Simulation summary

We ran PET-OMAD-S (machine-learned potential) on Au (space group Fm-3m) and found that its volume per atom is 16.9 Å³ per atom. In experiments on it, the volume is 16.96 Å³/atom (diffraction). We ran LAK on the (110) surface plane of thortveitite-type Cd<sub>2</sub>As<sub>2</sub>O<sub>7</sub> (16.4 Å slab) and found that its calculated smallest direct gap is 2.808 eV.